First-principles data

Measurements on Bi2Se2Te (R-3m) find a volume of 29.43 Å³/atom (diffraction). PET-OMat-S+D3(BJ) (machine-learned potential) predicts that Bi$_{2}$Se$_{2}$Te [C2/m] has a mean atomic volume of 30.1 Å^3/atom.

r2SCAN gives Hf5Zr3C8 [P3m1] a length of lattice vector a of 3.333 angstrom and a lattice constant c of 21.07 angstrom.

HSE06+D3(BJ) gives a neutral S-on-Se antisite (site 2 of 3) in Hf3ZrS5Se3 [P3m1] (36-atom cell, from the pure elements) (remark: doubtful: it includes the strain energy of another functional's geometry) a defect formation energy of -0.43 eV.

MS-B86bl gives Ta$_{2}$ZrGe$_{6}$ [C222] (remark: doubtful: it includes the strain energy of another functional's geometry) a ΔE$_{f}$ of -0.41 eV/atom.

HSE06 gives Cd substituting for Cu in CuHg2BSe4 [I-4] (1 in 5) a substitutional energy of 0.37 eV.

HISS gives Ni$_{2}$Ru$_{2}$Mo [I4mm] a mean density of states in a window of roughly ±0.4 eV centred on E$_{F}$ of 0.722 states/eV per atom.

mBEEF predicts that the (11-20) surface of MgCu2In [P63/mmc] (10.9 Å film) has a WF of 4.57 eV.

r2SCAN gives IrCo6Ni5 [Immm] a ΔE$_{f}$ of -0.01 eV/atom.

r2SCAN predicts that VTi$_{4}$O$_{8}$ [C2/m] has a mean density of states in a window of roughly ±0.4 eV centred on E$_{F}$ of 0.383 states/eV per atom, a spin polarisation of the electronic states near the Fermi level of 17.03 % and a highest spin moment of any atom of 1.548 Bohr magnetons.

M06-SX predicts that a neutral Zn-on-Zr antisite defect (Zn$_\text{Zr}$) in Zn$_{3}$Zr [P6$_{3}$/mmc] (24-site supercell) has a mean density of states in a window of roughly ±0.4 eV centred on E$_{F}$ of 0.284 states/eV per atom.

MS-B86bl gives the (010) surface of ordered GaP$_{0.5}$As$_{0.5}$ [P2$_{1}$/m] (film thickness 17.6 Å) an E$_{vac}$ − E$_{CBM}$ of 4.05 eV.

HSE06 gives the (100) surface of Zr2PdAl2 [P4/mbm] (12.9 Å film) a mean density of states in a window of roughly ±0.2 eV centred on E$_{F}$ of 0.299 states/eV per atom.